First-principles data

Task: estimate the PET-OMat-S+D3(BJ) (machine-learned potential) result for indium(III) sulfide (#109).
Answer: mean atomic volume 30 Å^3/atom
Experiment gives In2S3 (R-3c) a volume of 21.83 Å³/atom (diffraction).

Task: estimate the PBE0 result for Rb2K2BeAsP (#160).
Answer: shear modulus (VRH average) 6.21 GPa, aggregate Young's modulus Y (VRH) 16.59 GPa, ω_max(Γ) of the simulation cell 834.9 cm⁻¹, mixing energy relative to Rb2K2BeAs2 and Rb2K2BeP2 in the R-3m structure 0.439 meV per atom, Hill-averaged Poisson ratio 0.335 and aggregate compressional wave velocity V_P 3.215 km/s

Task: estimate the HISS result for sphalerite (zinc sulphide) ([001] axis strained uniaxially by +2%).
Answer: calculated band gap 3.9 eV
Experiment gives unstrained ZnS (cubic, F-43m) a band gap of 3.8 eV (single crystal).

Q: What does DD-PBE0 give for Mg3Hf2TiIr3Al3 (#44) ((001) in-plane biaxial strain of +1.5%, no out-of-plane cell relaxation)?
A: The calculated minimum direct energy gap is 1.440 eV.

Task: estimate the HISS result for TiIr (#65).
Answer: calculated band gap 0.0 eV
When TiIr (phase not stated) is measured, the band gap is 0 eV (a metal, no gap).

Task: estimate the PBEsol result for PdAl (#59).
Answer: mean atomic volume 15 Å^3/atom

Q: What does MS-B86bl give for AuGa5 (P-62m)?
A: The calculated band gap is 0.0 eV.

Task: estimate the HSEsol result for V8Pt (#139).
Answer: calculated band gap 0.0 eV

Q: What does r2SCAN give for VPd2Al (#225) (remark: not the ground state)?
A: The formation energy is -0.5 eV/atom.

Task: estimate the LDA result for IrCu (#166).
Answer: calculated band gap 0.0 eV

Q: What does r2SCAN give for Pb2SeTe (Pmm2) (+2.4% uniaxial strain along [010]) (remark: without LO-TO splitting)?
A: The ω_max(Γ) is 94 cm⁻¹.

Task: estimate the TM result for ReFe4 (#139).
Answer: formation energy 0.0 eV/atom